First-principles data

[revPBE] La4Ni3O10 (#139) (remark: doubtful): largest local spin magnetic moment μ_spin = 0.310 Bohr magnetons
[r2SCAN] LiTi2Ni6O13 (#148): largest local spin magnetic moment μ_spin = 1.160 Bohr magnetons
[PBE+U] FeNi5O8 (#166): largest local spin magnetic moment μ_spin = 4.180 Bohr magnetons
[HSEsol] VNbO4 (#119): largest local spin magnetic moment μ_spin = 1.523 Bohr magnetons
[PBE+U] layered Li2MnO3: largest local spin magnetic moment μ_spin = 3.090 Bohr magnetons; vs experiment: ordered moment 2.29 μB (monoclinic layered honeycomb, single crystal, for Mn, 10 K, single-crystal neutron diffraction)
[LDA] CdI2-type MnI2, at 4 GPa (remark: not the ground state): largest local spin magnetic moment μ_spin = 4.331 Bohr magnetons; vs experiment: MnI2 (CdI2 type, P-3m1) at ambient pressure: ordered moment 4.6 μB (for Mn, helimagnetic phase)
[PBE] VSSe, two-dimensional crystal, in-plane εxx = εyy = -1%: largest local spin magnetic moment μ_spin = 0.901 Bohr magnetons, strain energy per atom = 2.610 meV atom⁻¹, mean normal membrane stress (tension positive) = -1.244 N/m
[PBE] Ba2FeSnO6 (P4/mmm): largest local spin magnetic moment μ_spin = 3.135 Bohr magnetons
[PBE] ScFe4Ni5Al2 (#123): largest local spin magnetic moment μ_spin = 2.430 Bohr magnetons
[r2SCAN] LiSrVF6 (#163): largest local spin magnetic moment μ_spin = 1.850 Bohr magnetons
[revTPSS] Na4FeO3 (#9), +1% uniaxial deformation along [001]: largest local spin magnetic moment μ_spin = 3.360 Bohr magnetons
[PBE+U] Gd3Y3Fe23 (#160): largest local spin magnetic moment μ_spin = 7.140 Bohr magnetons
[RPBE] LiSrTiH6 (F-43m), -3% uniaxial strain along [111], other dimensions held: largest local spin magnetic moment μ_spin = 0.726 Bohr magnetons
[PBE] Cu2CoSnS4 (Fmm2), +1% uniaxial strain along [001]: largest local spin magnetic moment μ_spin = 2.078 Bohr magnetons, strain energy per atom = 0.313 meV atom⁻¹, uniaxial stress (tension positive) = 0.493 GPa
[HSE06] Cs2CoS2 (#72): largest local spin magnetic moment μ_spin = 2.489 Bohr magnetons
[r2SCAN] Mn3Pb2O9 (Cc): largest local spin magnetic moment μ_spin = 3.540 Bohr magnetons
[PBE+U] CuCoV2O7 (#5): largest local spin magnetic moment μ_spin = 2.690 Bohr magnetons
[SCAN] cubic EuTiO3, at 12 GPa: largest local spin magnetic moment μ_spin = 6.539 Bohr magnetons
[LDA+U] Na2FeO4 (#63), ferromagnetic configuration: largest local spin magnetic moment μ_spin = 1.354 Bohr magnetons
[HSE06] EuSi2 (#213): largest local spin magnetic moment μ_spin = 6.703 Bohr magnetons
[LDA] NiBrI (R3m): largest local spin magnetic moment μ_spin = 1.186 Bohr magnetons
[r2SCAN] Mn3Ta4O12F2 (#166): largest local spin magnetic moment μ_spin = 4.640 Bohr magnetons
[r2SCAN] Li2FeTe2 (#115), +0.5% biaxial strain parallel to (001) (remark: not the ground state): largest local spin magnetic moment μ_spin = 3.483 Bohr magnetons
[PBE] Co6Hg3Al2 (P63/mcm): largest local spin magnetic moment μ_spin = 1.620 Bohr magnetons